Simulation summary

In experiments on Li2ZnGeSe4 (monoclinic, Pc), the band gap is 2.5 eV (approximate value) and the density is 4.193 g/cm³ (calculated from X-ray cell).
Task: estimate the HSEsol result for Li2ZnGeSe4 (I-4, No. 82).
Answer: theoretical least direct gap 2.94 eV, density 4.26 g/cm³ and energy above competing phases -20 meV/atom

Task: estimate the DFT-HSE06 result for Bi2PtO2Br4 (Pnnm, No. 58).
Answer: theoretical band gap 2.22 eV

Task: estimate the r2SCANh result for Mg2SnSiP4 (Pm, No. 6).
Answer: volume 22.8 Å³/atom

Q: What does DFT-r2SCAN give for CdCrSe2 (Cm, No. 8)?
A: The theoretical band gap is 0.00 eV.

Q: What does a learned potential, on a structure that the potential relaxed and DFT didn't give for Sr3BiO3Br3 (Pnma)?
A: The volume by a learned potential, on a structure that it relaxed and DFT didn't is 23.58 Å³ per atom, the formation energy by a learned potential, on a structure that it relaxed and DFT didn't is -2.469 eV per atom and the energy above rivals by a learned potential, on a structure that it relaxed and DFT didn't is 6 meV per atom.

Task: estimate the DFT-HSE06 result for FrCsSe2 (P-62m, No. 189).
Answer: theoretical least direct gap 1.98 eV

Q: What does r2SCAN+D4 give for (C2N2)(Cl2) (Immm, No. 71)?
A: The energy of formation is 0.46 eV/atom.

Task: estimate the r2SCAN+D4 result for HfNbO4 (P-1, No. 2).
Answer: energy of formation -3.28 eV/atom

Q: What does r2SCANh give for AlSbTe (P31m)?
A: The energy of formation is -0.35 eV/atom.

Q: What does DFT-r2SCAN give for BaRu2O6 (Amm2, No. 38)?
A: The theoretical band gap is 0.44 eV.

Measurements on YbCoO3 (Pnma) find a volume of 10.06 Å³/atom (diffraction).
Q: What does r2SCAN+U give for orthorhombic YbCoO3?
A: The volume is 10.1 Å³/atom.

Q: What does DFT-r2SCAN give for LiCrSe2 (Pnnm, No. 58) (remark: the magnetic order is undecided)?
A: The net moment is 0.75 μB/atom.

Task: estimate the DFT-r2SCAN result for PTeO4F (Cc, No. 9).
Answer: density 3.86 g/cm³, energy above competing phases -28 meV/atom and cohesive energy 4.48 eV/atom

Task: estimate the r2SCAN+U result for SrCrTeO6 (Cc, No. 9).
Answer: net moment 0.00 μB/atom

Task: estimate the an optimally tuned hybrid with spin-orbit coupling result for BaHgO2 (P63/mmc).
Answer: theoretical band gap 4.69 eV

Task: estimate the r2SCAN+rVV10 result for CuCd2InSe4 (Cm, No. 8).
Answer: share of Se p in the states at the Fermi level 48 %